Calculated properties

Formula  Space group  System  Method  Remark  Result  measured
InSbSeTe$_{2}$  R3m, No. 160  freestanding sheet, 1 layer  optB86b-vdW  doubtful  ionisation energy 5.5 eV  -
SnSiC$_{2}$  R3m, No. 160  -  PET-OMat-S (machine-learned potential)  -  formation energy per atom 0.4 eV/atom  -
HfZrCN  P3m1, No. 156  -  DFT (PBEsol)  -  unit-cell edge length a 3.187 Å; c-axis length 5.483 Å; D$_{calc}$ 10.19 g/cm³; mean nearest-neighbour distance 2.283 Å; shortest interatomic distance d$_{min}$ 2.278 Å  -
α-germanium telluride  R3m, No. 160  (11$\bar{2}$0) slab, 6.2 Å film  PBE0@PBE  -  computed bandgap energy 1.4 eV  bulk GeTe (R3m): optical gap 0.5 eV
B2 TiCo  -  -  r2SCAN meta-GGA  -  density of electronic states g(E) within roughly 0.2 eV on either side of the Fermi level 0.603 states/eV per atom; ⟨v$_{F}$⟩ 4.201 10⁵ m/s; spin polarization near E$_{F}$ 64.73 %; largest on-site spin moment 1.352 μ_B  -
beta-silicon nitride  -  (0001) slab, 7.3 Å film  PW91  -  ionisation energy 5.8 eV  -
α-PbO2-type tin dioxide  -  (100) slab, 7.2 Å film  PW91  -  computed bandgap energy 1.1 eV  SnO2 (Pbcn): band gap 3.79 eV (film, (100) face, optical transmittance)
gamma-CuTi-type ZrAg  -  (110) slab, 4.9 Å film  rev-vdW-DF2  doubtful: it includes the strain energy of another functional's geometry  surface energy γ 1.6 J m⁻²  -
rubidium graphite (RbC$_{8}$)  P6/mmm, No. 191  -  DFT (PBE)  doubtful: it includes the strain energy of another functional's geometry  formation energy per atom 0.0 eV/atom  RbC8 (Fddd): formation enthalpy -47.8 kJ/mol
Hf$_{4}$PtCd  C2/m, No. 12  (100) slab, 5.8 Å film  PET-MAD-S 1.6 (machine-learned potential)  -  surface energy γ 2.8 J m⁻²  -
LaAlH6  R-3m  -  PET-OMAD-S (machine-learned potential)  -  atomic volume 10 Å3/atom  -
CsRbH$_{2}$  R$\bar{3}$m, No. 166  (11$\bar{2}$0) slab, 11.0 Å film  PW91  doubtful: it includes the strain energy of another functional's geometry  surface energy γ 0.2 J m⁻²  -
InAlO3  P63/mmc  neutral O vacancy (4-fold site), 30-atom cell  DFT (PBE)  -  largest displacement of a host atom 0.197 Å  -
In2GaSe2S  Cm  sheet, 2 layers  PBE+D3(BJ)  doubtful  ionisation energy 5.6 eV  -
NbWS$_{4}$  P$\bar{6}$m2, No. 187  Cl$_\text{S}$ (next to 3 W), 1 in 16  r2SCAN meta-GGA  -  density of electronic states g(E) within roughly 0.4 eV on either side of the Fermi level 0.368 states/eV per atom  -
InGaSSe  P-6m2  -  PBE+D3(BJ)  -  unit-cell edge length a 3.818 Å; c-axis length 16.08 Å  -